compound & symmetry & case & theory & remark & average volume per atom [Å^3/atom] & expt. \\
\hline
GeC (germanium carbide) & P3m1, No. 156 & -1.5% (0001) biaxial strain & GFN1-xTB (tight binding) & - & 12.1 & - \\
SnSi$_2$O$_6$ & C222, No. 21 & - & MACE-MPA-0 (machine-learned potential) & - & 16.5 & - \\
Mo4Se5S3 & Cm & -1% uniaxial strain along [010] & LDA & - & 18.6 & - \\
NbWS$_4$ & P-6m2, No. 187 & +1% (0001) biaxial strain & GFN1-xTB (tight binding) & - & 17.1 & - \\
BaCaZr$_2$O$_6$ & P4/mmm, No. 123 & - & SevenNet-0 (machine-learned potential) & - & 14.9 & - \\
Zr$_2$MoN$_3$ & Immm, No. 71 & - & GGA-PBEsol & - & 11.1 & - \\
ScGaN$_2$ & R-3m, No. 166 & - & r²SCAN & - & 10.4 & - \\
CaPb$_3$ & Pm-3m, No. 221 & - & SevenNet-0 (machine-learned potential) & - & 30.4 & volume = 29.25 Å³/atom (diffraction) \\
SnNb$_3$Ge$_4$ & Pmm2, No. 25 & - & GGA-PBEsol & - & 19.9 & - \\
AgCuAl2 & Cm & - & EAM (force field) & doubtful: it relaxed to a cell whose proportions differ from the given one's by over 8% & 15.7 & - \\
MnZnTe$_2$ & P-4m2, No. 115 & - & LDA & not the ground state & 27.9 & - \\
Cu (copper) & Cmcm, No. 63 & - & GGA-PBE & - & 12.6 & Cu (Fm-3m): volume = 11.79 Å³/atom (293 K, diffraction) \\
Ge$_3$SiC$_4$ & P3m1, No. 156 & - & rev-vdW-DF2 & - & 16.6 & - \\
Rb$_3$TaO$_8$ & I-42m, No. 121 & -1.2% [100] uniaxial strain & PET-MAD-S 1.6 (machine-learned potential) & - & 16.6 & unstrained Rb3TaO8 (I-42m): volume = 16.76 Å³/atom (diffraction) \\
LaZnSbO & P4/nmm, No. 129 & - & SCAN & - & 21.1 & - \\
LiAlO$_2$ (lithium aluminate) & P3m1, No. 156 & - & rigid-ion Morse (force field) & - & 9.7 & LiAlO2 (P41212): volume = 10.52 Å³/atom (diffraction) \\